Computed values

The (010) surface of PtPdCu2 (space group C2/m) (6.8 Å film) was studied in GGA-PBE, where its nearest-neighbor distance averaged over all atoms equals 2.588 angstrom, its film thickness measured between the outermost atomic centers equals 5.427 angstrom and its separation of the closest pair of atoms equals 2.552 angstrom. the (110) NiCoBeGe surface (space group F-43m, #216) (3.9 Å thick) was studied in GGA-PBEsol, where its E_vac − EF equals 4.80 eV. Within HSE06@PBE, the (110) 3C-SiC surface (H-terminated 9.3 Å slab) is found to have an ionization energy of 5.69 eV. ordered Sn0.5Ge0.25Si0.25 (space group P3m1, #156) was studied in r²SCAN, where its D(E) averaged from about 0.2 eV below to about 0.2 eV above EF equals 0.198 states/eV per atom and its mean carrier speed at the Fermi energy equals 4.247 10⁵ m/s. Within PBE+D3(BJ), a sheet of WMoSSe3 (space group Cm) (2 layers) (remark: doubtful) is found to have an electron effective mass of 1.05 m_0. Within LAK, the (11-20) Pb5S2Se2Te surface (space group R-3m, #166) (8.6 Å thick) is found to have an electron affinity (EA) of 3.33 eV. SiO2 (space group I-4) was studied in BKS (force field) (remark: doubtful), where its V/N equals 15.4 Å³/atom. As measured, SiO2 (P3221) has a volume of 12.55 Å³/atom (diffraction). SnCo2V (space group Fm-3m, #225) was studied in GGA-PBEsol, where its D(E) averaged from about 0.4 eV below to about 0.4 eV above EF equals 1.099 states/eV per atom, its spin polarisation of the electronic states near the Fermi level equals 24.46 % and its largest local spin magnetic moment μ_spin equals 1.014 Bohr magnetons. Within PBE+D3(BJ), a neutral Hf self-interstitial in Pt2Hf2S7Se (space group P1, #1) (24 atoms per supercell, pure elements as reference) is found to have a ΔEf of -2.13 eV. The (100) surface of CoMnAs2 (space group Pmn21) (5.2 Å film) was studied in GGA-PBE, where its calculated band-gap energy equals 0.00 eV. A neutral Sb self-interstitial in marcasite-type NiSb2 (supercell size: 24 atoms, chemical potential limit: Ni-rich) was studied in MS2 (remark: doubtful: it includes the strain energy of another functional's geometry), where its ΔEf equals 1.90 eV. Within r2SCAN+D3(BJ), the (101) tetragonal Zn2BaAs2 surface (3.9 Å thick) (remark: doubtful: it includes the strain energy of another functional's geometry) is found to have a specific surface energy of 0.76 J/m^2. N substituting for O (next to 1 Ti and 1 Zr) in TiZrBa2O6 (space group P4mm, #99) (x_N = 16.7%) was studied in PBE0 (remark: doubtful), where its calculated largest energy gap near the Fermi level equals 1.917 eV. In the lab, undoped TiZrBa2O6 (alloy, Pm-3m) shows a band gap of 3.3 eV (diffuse reflectance). Within r²SCAN, a neutral S vacancy in HfSiS (space group P4/nmm) (under -1% of biaxial strain in the (001) plane, 24-atom cell, from the pure elements) (remark: doubtful: it includes the strain energy of another functional's geometry) is found to have a ΔEf of 3.66 eV. Within r2SCAN+D3(BJ)-ATM, the (100) NbSiAs surface (space group P4/nmm, #129) (10.4 Å thick) is found to have a specific surface energy of 2.23 J/m^2. WNbSi4 (space group Cmmm, #65) was studied in GGA-PBEsol, where its lowest optical-branch frequency at the BZ center (negative for an imaginary mode) equals 164.0 cm⁻¹. the (010) Pt5PdGe3 surface (space group Amm2, #38) (17.6 Å thick) was studied in GGA-PBEsol, where its specific surface energy equals 1.60 J/m^2. Within GGA-PBEsol, the (100) Al5Ag surface (space group C2/m, #12) (7.1 Å thick) (remark: doubtful) is found to have a D(E) averaged from about 0.2 eV below to about 0.2 eV above EF of 0.499 states/eV per atom. Within DFT-LDA, the (001) B20 MnGe surface (4.8 Å thick) (remark: doubtful: it includes the strain energy of another functional's geometry) is found to have a specific surface energy of 1.74 J/m^2. the (001) AlMoB MAB phase surface (space group Cmcm, #63) (7.7 Å thick) was studied in r²SCAN, where its D(E) averaged from about 0.2 eV below to about 0.2 eV above EF equals 0.456 states/eV per atom. Within PET-OMat-S (machine-learned potential), S substituting for Bi in Tl2SbBi (space group P4/mmm, #123) (1 of 8 replaced) is found to have a substitution energy of 0.24 eV. Within TASK, C substituting for N (site 6 of 8) in AlGa6InN8 (space group Pm, #6) (x_C = 12.5%) (remark: doubtful: the moment doesn't fit the electron count, so bands are partly filled on this k-mesh) is found to have a total spin moment ms of the cell of 0.638 Bohr magnetons and a largest local spin magnetic moment μ_spin of 0.137 Bohr magnetons. Within GGA-PBEsol, ordered In0.75Ga0.25N (space group Pm-3m, #221) (remark: doubtful: the cell and its end members may not have kept one structure) is found to have a formation energy referenced to the Fm-3m phases of GaN and InN of 77.34 meV/atom. Within r²SCAN, the (001) Al2Ga2GeO8 surface (space group C2/m, #12) (22.9 Å thick) is found to have a calculated band-gap energy of 2.19 eV.